First-principles data

1. Ca$_2$UAs$_2$O$_{10}$ in C2/m: DFT (PBEsol) volume 13.7 Å^3/atom
2. C11H8BrN3O in P-1, at 2 GPa: rVV10 volume 9.5 Å^3/atom; vs experiment: C11H8BrN3O (P-1) at ambient pressure: volume 10.93 Å³/atom (173 K, diffraction)
3. Zn$_2$Sn$_2$AsP$_2$Sb in P1: PET-MAD-S 1.6 (machine-learned potential) volume 25.3 Å^3/atom
4. Pb$_3$CdSe$_2$Te$_2$ in R$\bar{3}$m, biaxially strained by -1.5% in the (11$\bar{2}$0) plane: PET-MAD-S 1.6 (machine-learned potential) volume 30.0 Å^3/atom
5. Pb$_2$FeTaO$_6$ in Pmm2, +2% strain applied along the [001] axis: MACE-MPA-0 (machine-learned potential) (remark: not the ground state) volume 13.7 Å^3/atom
6. Y$_2$Mn$_3$OsSi$_4$ in P$\bar{4}$m2: hybrid DFT (HSE06) (remark: doubtful) volume 17.1 Å^3/atom
7. Co$_5$Cu$_2$Ti$_7$ in P4/mmm: DFT (PBEsol) volume 13.0 Å^3/atom
8. TaTcIrIn in P4$_2$/mmc: DFT (PBEsol) volume 16.0 Å^3/atom